Simulation summary

1. FeBiO3 (Pm-3m): PBE average volume per atom 12 A^3/atom; vs experimental value: FeBiO3 (R3c): volume = 12.36 Å³/atom (296 K, diffraction)
2. LuYLa2O6 (P3m1), +0.5% uniaxial deformation along [11-20]: PBE lattice constant a 3.787 Å, unit-cell parameter c 11.94 Å, density 7.112 g/cm³, average nearest-neighbor distance ⟨dNN⟩ 2.331 Å, minimum first-shell coordination distance d_min of La 2.303 Å, maximum first-shell bond length around lanthanum 2.742 Å